Compound & Space group & System & Method & Remark & Longitudinal wave speed c$_L$ in a polycrystal [km s⁻¹] & Isotropic aggregate V$_S$ [km s⁻¹] & Elastic Debye temperature θ$_D$ [K] & observed \\
\hline
body-centered cubic V & - & - & MACE-MPA-0 (machine-learned potential) & - & 5.758 & 1.780 & 255.3 & longitudinal speed of sound 6 km/s (polycrystal, 293 K), transverse speed of sound 2.78 km/s (polycrystal, 295 K, ultrasonic interferometry), Debye temperature 383 K (A2) \\
triclinic GaAl$_2$InAs$_3$Sb & P1 & P1 ordered phase, 58% dissimilar pairs & PET-MAD-S 1.6 (machine-learned potential) & - & 4.667 & 2.625 & 294.4 & - \\
cubic InCs$_2$SbBr$_6$ & Fm$\bar{3}$m & - & DFT-PBEsol & doubtful & 2.573 & 1.292 & 128.2 & - \\
cubic TaMg$_7$ & Fm$\bar{3}$m & - & DFT-PBE & - & 5.161 & 2.929 & 351.0 & - \\
cubic ScSe & Fm$\bar{3}$m & lattice parameters set to YSe values & PET-OMat-S (machine-learned potential) & - & 3.868 & 2.104 & 242.3 & - \\
Mg4Al6O12S & I-43m & on the lattice of Cd4Al6O12S & SevenNet-l3i5+D3(BJ) (machine-learned potential) & - & 7.471 & 4.384 & 583.3 & - \\
InGaAlP3 & Imm2 & - & DFT-PBE & - & 5.852 & 3.342 & 391.1 & - \\
monoclinic SnSi$_5$C$_6$ & C2 & - & GFN1-xTB (tight binding) & - & 9.503 & 5.564 & 812.9 & - \\
cubic Co$_6$FeMn & Fm$\bar{3}$m & - & SevenNet-l3i5 (machine-learned potential) & - & 5.209 & 2.879 & 429.7 & - \\
cubic Pd$_3$LaSe$_4$ & Pm$\bar{3}$n & - & PET-MAD-S 1.6 (machine-learned potential) & - & 4.305 & 1.990 & 238.1 & - \\
cubic SnMg$_4$SiO$_8$ & F$\bar{4}$3m & - & rigid-ion Morse (force field) & - & 7.430 & 3.749 & 566.7 & - \\
zinc-blende CdSe & F$\bar{4}$3m & - & PET-OMAD-S (machine-learned potential) & - & 3.534 & 1.605 & 177.1 & CdSe (P63mc): longitudinal speed of sound 3.63 km/s, Debye temperature 181 K; CdSe (hexagonal, class 6mm, P63mc): transverse speed of sound 1540 m/s, or 1.54 km/s (piezoelectrically stiffened shear mode v4D) \\
cubic ScAlO$_3$ & Pm$\bar{3}$m & - & PET-OMat-S (machine-learned potential) & - & 9.557 & 5.549 & 860.0 & ScAlO3 (Pnma): longitudinal speed of sound 9.25 km/s (polycrystal, bulk density 4.15 g/cm3); ScAlO3 (perovskite, Pnma): transverse speed of sound 5.72 km/s (isotropic aggregate value) \\
rock-salt TiN & - & - & GFN1-xTB (tight binding) & - & 8.187 & 4.300 & 684.0 & longitudinal speed of sound 9.4 km/s (Brillouin scattering), transverse speed of sound 5.72 km/s (Brillouin scattering), Debye temperature 636 K (B1, calorimetric, computed per mole of metal atoms only, low-temperature specific heat) \\
L12 Au3Ag & Pm-3m & - & PET-OMat-S (machine-learned potential) & - & 2.998 & 1.040 & 134.6 & - \\
cubic PbSe & Fm$\bar{3}$m & lattice parameters set to PbS values & DFT (LDA) & - & 3.834 & 2.010 & 229.4 & unstrained PbSe (Fm-3m): longitudinal speed of sound 3200 m/s (300 K, ultrasonic pulse-echo), Debye temperature 138 K (200 K, calorimetric); unstrained PbSe (NaCl type, Fm-3m): transverse speed of sound 1760 m/s \\
cubic SnMg$_2$ & - & - & r²SCAN+rVV10 & - & 5.123 & 3.138 & 349.7 & Debye temperature 240 K \\
diamond-cubic Ge & Fd-3m & - & DFT (LDA) & - & 5.061 & 3.026 & 352.5 & longitudinal speed of sound 5.41 km/s, transverse speed of sound 3.2 km/s (cubic), Debye temperature 360 K (3-layer polytype, calorimetric, fitted where Cm = half of 3R) \\
monoclinic Cr$_2$Nb$_3$N$_5$ & C2/m & - & DFT-PBE & - & 7.690 & 4.115 & 632.9 & - \\
FeSi-type RuSi & P2$_1$3 & - & PET-OMat-S (machine-learned potential) & - & 6.165 & 3.276 & 460.5 & - \\
rock-salt PbTe & Fm-3m & - & MACE-MPA-0 (machine-learned potential) & - & 2.891 & 1.610 & 162.6 & longitudinal speed of sound 2900 m/s (NaCl type), transverse speed of sound 1559 m/s, Debye temperature 176.9 K (from elastic constants, ultrasonic pulse echo) \\
cubic Cu & Fm$\bar{3}$m & - & DFT-PBEsol & doubtful & 5.226 & 2.565 & 382.6 & longitudinal speed of sound 5.01 km/s (298 K), transverse speed of sound 2.27 km/s (298 K), Debye temperature 343 K (low-temperature value) \\
cubic Pt & Fm$\bar{3}$m & - & DFT-PBEsol & - & 4.200 & 1.774 & 242.1 & longitudinal speed of sound 3.96 km/s (298 K), transverse speed of sound 1.747 km/s (cubic, 0 K), Debye temperature 240 K (fcc) \\
InGaAl2Sb4 & Cm & - & DFT (LDA) & - & 4.274 & 2.417 & 259.0 & - \\